Calculations on Mn4Co8ZnIn3 (space group Pm-3m) (-0.5% biaxial strain in the (110) plane) with HSE06 yield a DOS within ~0.4 eV of E_F of 0.456 states/eV per atom, a spin polarization around the Fermi energy of -53.52 % and a highest spin magnetic moment among all atomic sites of 3.918 μB.

Calculations on Ag4AlGa3Te8 (space group C2) with PBEsol+D3 yield a CBM effective mass of 0.05 mₑ.

With rVV10, we obtain for Mg2Pb4I11Br (space group Pm) a CBM effective mass of 0.27 mₑ.

Calculations on ordered AlTe0.5Se0.5 (space group P-6m2) with PET-OMat-S+D3(BJ) (machine-learned potential) yield a lowest optical phonon frequency at Γ (imaginary shown as negative) of 20.11 cm-1.

With SCAN, we obtain for Ba2Ga2O5 (space group Imma) (remark: doubtful) a hole effective mass (harmonic mean over directions) of 1.885 mₑ.

Calculations on Mg2LaSmCu4 (space group P-6m2) (+1% [0001] uniaxial strain) with PBEsol yield a magnetization M of 0.76 μB per atom.

Calculations on LiH3O2 (space group C2/m) (under biaxial strain of +1.5% in the (001) plane) with HSE06+D3 yield an average volume per atom of 7.4 A^3/atom. Experimentally, unstrained LiH3O2 (C2/m) has a volume of 7.59 Å³/atom (diffraction).

With r2SCAN, we obtain for MoAg (space group Pmma) a DOS within ~0.2 eV of E_F of 0.781 states/eV per atom and a mean Fermi velocity ⟨v_F⟩ of 4.026 10⁵ m/s.

Calculations on Ba2Ag2ZrSe4S (space group Cm) with PBEsol yield an average volume per atom of 25.3 A^3/atom.

Calculations on Rb3KCu2Sb2 (space group Pm) with PET-MAD-S 1.6+D3(BJ) (machine-learned potential) (remark: doubtful: it relaxed to a cell whose proportions differ from the given one's by over 8%) yield a ΔE_f of -0.38 eV/atom.

With r2SCAN, we obtain for BaHfAs2O8 (space group P-3m1) (remark: doubtful: two programs disagree under PBEsol) a unit-cell parameter c of 7.444 Å.

Calculations on InBN2 (space group P3m1) (in the unit cell of GaBN2) with GW (G0W0 from HSE06) yield a theoretical band gap E_g of 3.11 eV.